compound	symmetry	system	functional	remark	result	experiment
In5AlSb6	No. 115	-	r²SCAN	-	enthalpy of formation -0.2 eV atom⁻¹	-
TaWMo2P4	No. 25	-	GGA-PBEsol	without LO-TO splitting	highest phonon wavenumber at q = 0 (without LO–TO splitting) 454 cm^-1	-
cubic Na3Sb	No. 225	+1% uniaxial strain along [001]	r²SCAN	-	mean atomic volume 26 Å³/atom	unstrained Na3Sb (P63/mmc): volume 29.48 Å³/atom (diffraction)
In2PSb	Cm	-	HSE	-	effective mass of electrons 0.04 m_e	-